Computed values

Sr4Cr6SO16 (C2, No. 5) by PBE+U -> volume 17 Å³ per atom
PbSiS3 (R3c, No. 161), under uniaxial strain of -1% in the [0001] direction by WC -> volume 26 Å³ per atom
HgPSe2 (R-3m, No. 166) by PBE -> volume 22 Å³ per atom
eta′-Cu6Sn5, biaxial ε∥ = -3%, (001) plane by r²SCAN -> volume 17 Å³ per atom; vs experimental value: unstrained Cu6Sn5 (C2/c): volume 17.78 Å³/atom (diffraction)
PbHfO2S (P4/mmm), at 2.5 GPa by PBE -> volume 17 Å³ per atom
In2Ga2AlP5 (F222, No. 22) by PET-OMat-S+D3(BJ) (machine-learned potential) -> volume 22 Å³ per atom
Sn3Si3C4Ge2 (P3m1, No. 156) by PET-MAD-S 1.6 (machine-learned potential) -> volume 16 Å³ per atom
AlInN2 (R-3m, No. 166), under uniaxial strain of +1.5% in the [0001] direction by PET-OMat-S (machine-learned potential) -> volume 11 Å³ per atom